Calculated properties

Ga₄SeS₃ (space group #6) by PBEsol => density 4.094 g/cm³, mean distance to the nearest neighbour 2.338 Å, lattice constant b 3.679 Å, lattice constant c 9.280 Å, β of the conventional cell 90.73 °, mean distance from the Ga site to its 4 nearest neighbours 2.381 Å
SnZnO₂ (space group #12) by rev-vdW-DF2 => density 5.808 g/cm³, mean distance to the nearest neighbour 2.107 Å, lattice constant a 6.074 Å, lattice constant b 3.503 Å, lattice constant c 11.78 Å, β of the conventional cell 99.72 °
Zn₂SeTe (space group #160) by PBE => density 5.277 g/cm³, mean distance to the nearest neighbour 2.534 Å, lattice constant a 4.221 Å, lattice constant c 20.64 Å, mean distance from the Zn site to its 4 nearest neighbours 2.585 Å
rock-salt TiC (space group Fm-3m) by PBEsol => density 5.009 g/cm³, mean distance to the nearest neighbour 2.149 Å, lattice constant a 4.298 Å, mean distance from the Ti site to its 6 nearest neighbours 2.149 Å; vs experiment: density 4.94 g/cm³ (theoretical density), a = 4.325 Å (fcc rocksalt, ceramic, X-ray diffraction)
NaMgF3 (space group Pm-3m) by r²SCAN => density 2.948 g/cm³, mean distance to the nearest neighbour 2.105 Å, lattice constant a 3.887 Å, mean distance from the Na site to its 12 nearest neighbours 2.749 Å; vs experiment: a = 3.96 Å (cubic perovskite, above 900 C); NaMgF3 (neighborite, Pnma): density 3.03 g/cm³
YAl₂N₃ (space group #11) by r²SCAN => density 4.741 g/cm³, mean distance to the nearest neighbour 2.020 Å, lattice constant a 5.659 Å, lattice constant b 3.047 Å, lattice constant c 7.517 Å, β of the conventional cell 92.56 °
cubic SrRuO₃ by PBE => density 6.276 g/cm³, mean distance to the nearest neighbour 2.150 Å, lattice constant a 3.971 Å, mean distance from the Ru site to its 6 nearest neighbours 1.986 Å; vs experiment: SrRuO3 (orthorhombic perovskite, Pnma): density 6518 kg/m³, or 6.518 g/cm³
BaSrHfPbO₆ (space group #25) by PBE => density 7.721 g/cm³, mean distance to the nearest neighbour 2.240 Å, lattice constant a 5.965 Å, lattice constant b 5.996 Å, lattice constant c 4.249 Å, mean distance from the Pb site to its 5 nearest neighbours 2.151 Å
AgIn (space group #74) by PBEsol => density 9.119 g/cm³, mean distance to the nearest neighbour 2.863 Å, lattice constant a 3.056 Å, lattice constant b 4.805 Å, mean distance from the Ag site to its 10 nearest neighbours 2.958 Å
Zr₆NiTe₂ (space group #189) by PBEsol => density 7.754 g/cm³, mean distance to the nearest neighbour 2.788 Å, lattice constant a 7.632 Å, lattice constant c 3.656 Å, mean distance from the Ni site to its 6 nearest neighbours 2.587 Å
In₂GaAlS₆ (space group #8) by PBEsol => density 4.162 g/cm³, mean distance to the nearest neighbour 2.386 Å, lattice constant a 15.54 Å, lattice constant b 3.740 Å, lattice constant c 7.298 Å, β of the conventional cell 102.6 °
YScO₃ (space group #221) by PBE => density 4.680 g/cm³, mean distance to the nearest neighbour 2.172 Å, lattice constant a 4.011 Å, mean distance from the Sc site to its 6 nearest neighbours 2.005 Å; vs experiment: YScO3 (perovskite, Pnma): density 4.931 g/cm³ (from unit-cell volume)
rock-salt PbTe (space group Fm-3m), -1% biaxial strain in the (110) plane by PBE => density 7.973 g/cm³, mean distance to the nearest neighbour 3.249 Å, shortest distance from Te to its first shell of neighbours 3.249 Å, longest distance from Te to its first shell of neighbours 3.276 Å, strain normal to the (110) plane 0.681 %; vs experiment: unstrained PbTe (altaite, Fm-3m): density 8.16 g/cm³ (293 K)
CaPbHf₂O₆ (space group #38) by PBEsol => density 8.697 g/cm³, mean distance to the nearest neighbour 2.120 Å, lattice constant a 4.085 Å, lattice constant b 8.047 Å, lattice constant c 8.135 Å, shortest distance from Pb to another atom 2.456 Å
TiLi₂ (space group #194) by PBE => density 1.995 g/cm³, mean distance to the nearest neighbour 2.727 Å, lattice constant a 5.215 Å, lattice constant c 8.726 Å, mean distance from the Li site to its first shell of neighbours 2.832 Å
B2 NiAl (space group #221), -2% (110) biaxial strain by PBE => density 6.047 g/cm³, mean distance to the nearest neighbour 2.456 Å, shortest distance from Al to its first shell of neighbours 2.456 Å, longest distance from Al to its first shell of neighbours 2.508 Å, strain normal to the (110) plane 1.127 %; vs experiment: unstrained NiAl (Pm-3m): density 5.86 g/cm³
bcc Co by PBE => density 8.795 g/cm³, mean distance to the nearest neighbour 2.436 Å, lattice constant a 2.813 Å, mean distance from the Co site to its 8 nearest neighbours 2.436 Å; vs experiment: a = 2.82 Å (bcc); Co (α, hexagonal, P63/mmc): density 8.85 g/cm³ (293 K)
GaAl₃O₆ (space group #155), ordered, space group R32, 38% unlike pairs by PBE => density 4.523 g/cm³, mean distance to the nearest neighbour 1.882 Å, lattice constant a 4.867 Å, lattice constant c 26.48 Å
InAs (space group #63) by PBEsol => density 6.785 g/cm³, mean distance to the nearest neighbour 2.699 Å, lattice constant a 5.666 Å, lattice constant b 5.667 Å, lattice constant c 17.35 Å, shortest distance from In to another atom 2.766 Å; vs experiment: InAs (cubic, F-43m): density 5.667 g/cm³ (300 K)
Ga₂Bi₂Te₃ (space group #166) by PBE+D3(BJ) => density 7.958 g/cm³, mean distance to the nearest neighbour 2.907 Å, lattice constant a 4.129 Å, lattice constant c 39.86 Å, mean distance from the Ga site to its 6 nearest neighbours 2.881 Å
Ba4CdO5 (space group I4/mmm) by PBE => density 5.920 g/cm³, mean distance to the nearest neighbour 2.499 Å, lattice constant a 3.922 Å, lattice constant c 27.05 Å, mean distance from the Cd site to its 6 nearest neighbours 2.619 Å
Tl2SnPbI6 (space group P4/m) by PBE => density 5.346 g/cm³, mean distance to the nearest neighbour 3.275 Å, lattice constant a 8.597 Å, lattice constant c 6.288 Å, mean distance from the Tl site to its 4 nearest neighbours 3.746 Å
Bi₂O₂Te (space group #139) by PBE => density 9.203 g/cm³, mean distance to the nearest neighbour 2.584 Å, lattice constant a 4.021 Å, lattice constant c 12.89 Å, mean distance from the Te site to its 20 nearest neighbours 3.709 Å; vs experiment: a = 3.98, c = 12.7 Å (tetragonal layered)
Sc₂InGaS₆ (space group #146) by PBEsol => density 3.815 g/cm³, mean distance to the nearest neighbour 2.482 Å, lattice constant a 6.391 Å, lattice constant c 17.23 Å, mean distance from the S site to its 4 nearest neighbours 2.557 Å
Sc₃TiN₄ (space group #221), -0.75% (110) biaxial strain by PBE => density 4.572 g/cm³, mean distance to the nearest neighbour 2.205 Å, shortest distance from Sc to its first shell of neighbours 2.205 Å, longest distance from Sc to its first shell of neighbours 2.217 Å, strain normal to the (110) plane 0.368 %
zinc-blende GaSb (space group F-43m) by PBE => density 5.293 g/cm³, mean distance to the nearest neighbour 2.692 Å, lattice constant a 6.217 Å, mean distance from the Sb site to its 4 nearest neighbours 2.692 Å; vs experiment: density 5610 kg/m³, or 5.61 g/cm³ (zincblende, 298 K), a = 6.096 Å (zincblende, 298 K)
CsPbI₂Br (space group #47), P21/m starting geometry by LDA => density 5.399 g/cm³, mean distance to the nearest neighbour 3.224 Å, lattice constant a 4.420 Å, lattice constant b 5.721 Å, lattice constant c 8.195 Å, shortest distance from Pb to another atom 2.861 Å
Cs₂PbSnBr₆ (space group #123) by PBE => density 4.198 g/cm³, mean distance to the nearest neighbour 3.209 Å, lattice constant a 5.963 Å, lattice constant c 11.92 Å, mean distance from the Br site to its 2 nearest neighbours 2.981 Å
cubic perovskite BaZrO₃, P4mm starting geometry by PBEsol => density 6.240 g/cm³, mean distance to the nearest neighbour 2.269 Å, lattice constant a 4.191 Å, shortest distance from Zr to another atom 2.095 Å; vs experiment: density 6.26 g/cm³ (cubic, theoretical density), a = 4.193 Å (cubic perovskite)
cubic Heusler Mn₃Ge by PBE (remark: doubtful) => density 8.257 g/cm³, mean distance to the nearest neighbour 2.494 Å, lattice constant a 5.759 Å, shortest distance from Mn to another atom 2.494 Å
YTaO₄ (space group #119) by PBEsol => density 6.333 g/cm³, mean distance to the nearest neighbour 2.011 Å, lattice constant a 3.987 Å, lattice constant c 11.01 Å, mean distance from the Y site to its 6 nearest neighbours 2.253 Å; vs experiment: YTaO4 (phase not stated): density 7.5 g/cm³ (Nb-activated phosphor)
Pt3Al (space group Pm-3m), -1.6% biaxial strain in the (001) plane by r²SCAN => density 17.52 g/cm³, mean distance to the nearest neighbour 2.707 Å, shortest distance from Al to its first shell of neighbours 2.707 Å, longest distance from Al to its first shell of neighbours 2.753 Å, strain normal to the (001) plane 1.709 %; vs experiment: unstrained Pt3Al (phase not stated): density 17.453 g/cm³ (X-ray)